DFT results

Compound & Space group & Case & experimental value & Functional & Remark & Result \\
\hline
Na6ZnGa2 & R-3m & - & - & LDA & - & density of states within about 0.2 eV of the Fermi level 0.387 states/eV per atom \\
Ru₂PbSrO₆ & I4̄2m & +0.8% (100) biaxial strain & - & PBE & - & lattice constant c 8.136 Å; density 7.798 g/cm³; mean distance to the nearest neighbour 2.127 Å; shortest distance from Sr to its first shell of neighbours 2.585 Å; longest distance from Sr to its first shell of neighbours 2.808 Å; strain normal to the (100) plane -0.795 % \\
HfZrNb4 & F-43m & - & - & PBEsol & - & density 9.184 g/cm³; mean distance to the nearest neighbour 2.894 Å; lattice constant a 7.741 Å; mean distance from the Nb site to its 6 nearest neighbours 2.737 Å \\
In3GaSe3S & - & sheet, -0.75% biaxial strain in its plane & - & r2SCAN & - & lowest optical phonon at the zone centre (negative if imaginary) 44.06 cm⁻¹ \\
Ga₂S₃ & Imm2 & under an applied pressure of 4 GPa & Ga2S3 (Cc) at ambient pressure: band gap 3.4 eV & HSE06@PBE & - & calculated band gap 2.72 eV \\
TiO₂ & P3₂21 & -0.75% (0001) biaxial strain & unstrained TiO2 (P42/mnm): volume 10.38 Å³/atom (diffraction) & GFN1-xTB (tight binding) & - & volume 16.9 Å³ per atom \\
Nb₂TaC₃ & P2/m & - & - & PET-OMat-S (machine-learned potential) & - & formation energy -0.56 eV per atom \\
Sr₂BaP₂O₈ & R3̄m & +1.5% (0001) biaxial strain & - & PBE & - & volume 14.2 Å³ per atom \\
cubic antiperovskite MgCNi₃ & - & - & - & PBE & - & formation energy -0.16 eV per atom \\
AlGa₂ScO₆ & P6̄m2 & - & - & r2SCAN+rVV10 & - & hole mass (harmonic mean over directions) 0.792 m_e; shear modulus (Hill average) 58.86 GPa; Young's modulus (Hill average) 161.0 GPa; elastic constant C11 299.1 GPa; elastic constant C12 250.5 GPa \\
ferroelectric LiNbO3 & R3c & - & shear modulus 66.2 GPa (trigonal, single crystal, 293 K, Hill average of single-crystal constants, adiabatic, resonance), Young's modulus 170 GPa, C11 203 GPa (trigonal, 298 K), C12 53 GPa (trigonal, single crystal, 298 K), C13 75.2 GPa (single crystal, constant electric field) & r2SCAN & - & hole mass (harmonic mean over directions) 1.922 m_e; shear modulus (Hill average) 67.24 GPa; Young's modulus (Hill average) 169.2 GPa; elastic constant C11 206.6 GPa; elastic constant C12 61.66 GPa; elastic constant C13 68.75 GPa \\
W₂HfN₃ & P3̄m1 & lattice fixed to that of HfNb₂N₃ & - & r2SCAN & - & density of states within about 0.2 eV of the Fermi level 0.390 states/eV per atom \\
ordered Zr₀.₅Ti₀.₅O₂ & Cmmm & -0.5% (001) biaxial strain & - & PBEsol & - & longest distance from Ti to its first shell of neighbours 1.993 Å; strain normal to the (001) plane 0.346 % \\
ordered W₀.₅Mo₀.₅SSe & P6̄m2 & +3.6% (0001) biaxial strain & - & PBE+D3(BJ) & - & strain normal to the (0001) plane -1.300 % \\
SnHfPb₂O₆ & Pmm2 & uniaxially strained by -0.8% along [100] & - & PBEsol & - & mean electron effective mass 0.33 electron masses \\
Co₂Ir & P3̄m1 & uniaxially strained by -1.2% along [0001] & - & r2SCAN & not the ground state & net magnetic moment 1.43 μB per atom \\
AgMo & Pm3̄m & - & - & RPBE & - & volume 17.0 Å³ per atom \\
NiPt₂CoFe₄ & Cm & - & - & PBEsol & - & shortest distance from Co to its first shell of neighbours 2.416 Å; longest distance from Co to its first shell of neighbours 2.603 Å \\
ordered GaTe₀.₂₅Se₀.₅S₀.₂₅ & P3m1 & - & - & r2SCAN+D3(BJ) & - & hole mass (harmonic mean over directions) 0.281 m_e \\
Cu₃Au₂Co & P2/m & +1% biaxial strain parallel to (001), zero out-of-plane strain & - & EAM (force field) & - & energy relative to the unstrained cell 2.403 meV/atom; mean in-plane stress, positive in tension 2.788 GPa \\
Ta₂FeBiO₈ & Cm & uniaxially strained by -1% along [010] & - & PBEsol & - & volume 12.6 Å³ per atom \\
FeMnGe & P6₃/mmc & - & - & PBEsol & - & net magnetic moment 0.94 μB per atom \\
GaB₅N₄As₂ & P3m1 & under an applied pressure of 4 GPa & - & r2SCAN & doubtful & density of states within about 0.4 eV of the Fermi level 0.099 states/eV per atom \\
Bi₂Al₂Li₃ & C2/m & - & - & PBEsol & - & density of states within about 0.2 eV of the Fermi level 0.221 states/eV per atom \\
Cd₂PbSeTe₂ & Imm2 & - & - & PET-OMAD-S (machine-learned potential) & - & volume 35.6 Å³ per atom \\
Cu₂HfYSi₄ & P4mm & - & - & LAK & doubtful: it includes the strain energy of another functional's geometry & formation energy -0.32 eV per atom \\
Mg3CdZn2S6 & Pm & - & - & SevenNet-0 (machine-learned potential) & - & formation energy -1.07 eV per atom \\
Fe3Pb2 & R-3m & - & - & MS2 & - & density of states within about 0.2 eV of the Fermi level 0.421 states/eV per atom; spin polarisation near the Fermi level 19.35 %; largest spin moment on one atom 2.408 μB \\
V₄SrCs₂O₁₂ & P4/mmm & - & - & PBEsol & - & static dielectric constant 8.1 \\
Mn₃Nb₃Li₄Te₂O₁₆ & Cm & - & - & r2SCAN & not the ground state & lattice constant a 10.96 Å; lattice constant b 6.024 Å; lattice constant c 10.46 Å; density 4.723 g/cm³; mean distance to the nearest neighbour 1.936 Å; β of the conventional cell 90.78 ° \\
hcp Sc & P6₃/mmc & +2.25% (101̄0) biaxial strain & unstrained Sc (P63/mmc): volume 25.00 Å³/atom (diffraction) & PBEsol & - & volume 24.4 Å³ per atom \\
TiPS₃ & - & 2D sheet & - & r2SCAN & doubtful & net magnetic moment 0.20 μB per atom \\